V₆CrMg₆LiO₁₄ [R3̄]
functional: r2SCAN+U
largest atomic moment: 2.42 μB
magnetisation: 0.00 T
lead of parallel spins over the best other order: -220 meV per magnetic atom

InCu₂LaO₅ [P2₁/m]
functional: r²SCAN
largest atomic moment: 0.61 μB
magnetisation: 0.00 T
lead of parallel spins over the best other order: -21 meV per magnetic atom

Cr₂Ni₂Se₅ [C2/m]
functional: r2SCAN+rVV10
largest atomic moment: 2.97 μB
magnetisation: 0.00 T

B20 CoGe [P2₁3]
functional: r²SCAN
remark: the magnetic order is undecided
largest atomic moment: 0.50 μB
magnetisation: 0.00 T
size of the spin polarisation at Fermi level: 0.00 %
lead of parallel spins over the best other order: -2.6 meV per magnetic atom

GaCuMn₂ [P4/mmm]
functional: r²SCAN
largest atomic moment: 3.70 μB
magnetisation: 0.00 T
size of the spin polarisation at Fermi level: 0.00 %
lead of parallel spins over the best other order: -18 meV per magnetic atom

YCrO3 [R3c]
functional: r2SCAN+U
largest atomic moment: 2.37 μB
magnetisation: 0.00 T
lead of parallel spins over the best other order: -31 meV per magnetic atom
observed: YCrO3 (Pnma): ordered moment = 2.45 μB (for Cr, at 12 K, by neutron diffraction, on a powder)

calcite-type VBO₃ [R3̄c]
functional: r2SCAN+U
largest atomic moment: 1.61 μB
magnetisation: 0.52 T
lead of parallel spins over the best other order: 7 meV per magnetic atom
observed: net moment = 0.362 μB/atom (from static magnetisation)

Fe9Sn [Cmmm]
functional: r²SCAN
largest atomic moment: 2.84 μB
magnetisation: 2.19 T
size of the spin polarisation at Fermi level: 42 %
lead of parallel spins over the best other order: 55 meV per magnetic atom